When CsRbMgCdP2 [Pmm2] is calculated with HSE06 (remark: doubtful: it includes the strain energy of another functional's geometry), the enthalpy of mixing ΔH_mix from the P4mm end members CsRbMg₂P₂ and CsRbCd₂P₂ is -6.374 meV atom⁻¹. When L12 PtPd₃ [No. 221] (under biaxial strain of -2% in the (001) plane) is calculated with HSE06 (remark: doubtful), the mean magnitude of the group velocity on the Fermi surface is 3.246 10⁵ m/s. When FeRhSi₂ [No. 123] is calculated with PBEsol, the density of states within about 0.2 eV of the Fermi energy is 0.611 states/eV per atom, the mean magnitude of the group velocity on the Fermi surface is 3.515 10⁵ m/s, the spin polarization ratio near the Fermi energy is 56.69 %, the Hill shear modulus is 44.31 GPa, the E_Hill is 125.1 GPa and the elastic stiffness constant C11 is 305.3 GPa. We ran HSE06 on MoPd₄ [No. 87] and found that its density of states within about 0.2 eV of the Fermi energy is 0.636 states/eV per atom, its Hill shear modulus is 81.36 GPa, its E_Hill is 217.3 GPa, its elastic stiffness constant C11 is 306.4 GPa, its elastic stiffness constant C12 is 153.7 GPa and its elastic stiffness constant C13 is 191.6 GPa. When TaGa₂Al [No. 139] is calculated with PBEsol, the elastic stiffness constant C13 is 68.82 GPa, the elastic stiffness constant C33 is 272.2 GPa, the elastic stiffness constant C44 is 90.84 GPa, the polarization-averaged intraband plasma energy is 2.335 eV, the Drude ħω_p (ab-plane component) is 2.049 eV and the intraband plasma frequency ω_p (E ∥ c) is 2.822 eV. When BaPtWO₆ [No. 149] is calculated with HISS, the calculated min. direct gap is 4.121 eV. We ran SevenNet-l3i5 (machine-learned potential) on lead telluride (PbTe) [No. 194] (+0.8% [112̄0] uniaxial strain) and found that its volume per atom is 35.6 Å³/atom. When unstrained PbTe (Fm-3m) is measured, the volume is 33.60 Å³/atom (diffraction). When InAu₂AsS₄ [No. 1] (P = 4 GPa) is calculated with PBEsol, the lowest q = 0 optical phonon frequency ν_opt (minus sign if imaginary) is 43.34 cm-1. When Sc₂CuAg [No. 123] is calculated with PBEsol, the elastic stiffness constant C44 is 52.38 GPa, the polarization-averaged intraband plasma energy is 4.623 eV, the Drude ħω_p (ab-plane component) is 4.669 eV, the intraband plasma frequency ω_p (E ∥ c) is 4.531 eV, the directionally averaged resistivity–mean free path product is 10.91 10⁻¹⁶ Ω m² and the product of resistivity and electron mean free path in the ab plane is 10.58 10⁻¹⁶ Ω m². We ran Stillinger-Weber (force field) on ordered Cd₀.₇₅Zn₀.₂₅Se₀.₇₅Te₀.₂₅ [No. 8] (-0.75% [100] uniaxial strain) and found that its lowest q = 0 optical phonon frequency ν_opt (minus sign if imaginary) is 65.49 cm-1. When PbGe [No. 8] (P = 3 GPa) is calculated with LAK, the density of states within about 0.2 eV of the Fermi energy is 0.162 states/eV per atom. We ran PBEsol on Sr₂Hf₃O₈ [No. 12] and found that its calculated band gap is 4.21 eV.